First-principles data

DFT-HSE06 predicts that SrHg3Ga (I4mm) (+0.75% uniaxial strain along [100]) has a computed band gap of 0.00 eV.
r²SCAN0 predicts that cubic perovskite barium stannate has a computed band gap of 4.06 eV. Experiment gives it a band gap of 3.0 eV (cubic perovskite, indirect, approximate).
HLE17 gives HfNH (F-43m) a computed band gap of 2.53 eV.
DFT-r2SCAN predicts that Tl2CaGeS4 (I-42m) has a computed band gap of 1.36 eV.
DFT-PBEsol gives Cu3Co4Ge2 (P-3m1) a computed band gap of 0.00 eV.
DFT-r2SCAN predicts that Mg2AgAlSe4 (I-42m) (+2.4% biaxial strain in the (001) plane) has a computed band gap of 2.24 eV.
DFT-HSE06 gives AlB2N3 (P6_3mc) (at 12 GPa) a computed band gap of 5.23 eV.
DFT-r2SCAN gives ZrPbO4 (I-4m2) a computed band gap of 2.01 eV.
evGW@r²SCAN predicts that Pb2STe (R-3m) has a computed band gap of 0.94 eV.
GFN1-xTB (tight binding) predicts that NbSi4GeC4 (Cm) has a computed band gap of 0.00 eV.
DFT-HSE06 gives CdHg2Mg2Te5 (R3m) a computed band gap of 0.86 eV.
DFT-PBEsol predicts that ordered BeZn1.5Cd0.5SeTe2 (C2) (-2% uniaxial strain along [100]) has a computed band gap of 1.22 eV.
GW (G0W0 from r²SCAN) predicts that ordered InAl0.5Ga0.5Se3 (P1) has a computed band gap of 2.27 eV.
DFT-HSE06 predicts that 2H-molybdenum ditelluride (P6_3/mmc) (-0.5% uniaxial strain along [11-20]) has a computed band gap of 1.21 eV. As measured, unstrained MoTe2 (2H, P63/mmc) has a band gap of 1.0 eV (bulk, indirect).
DFT-HSE06 gives Mg5Ni (P4/mmm) a computed band gap of 0.00 eV.
WC gives thortveitite-type lutetium pyrosilicate a computed band gap of 4.65 eV. In experiments on it, the optical gap is 7.15 eV (10 K, exciton peak in synchrotron VUV luminescence excitation).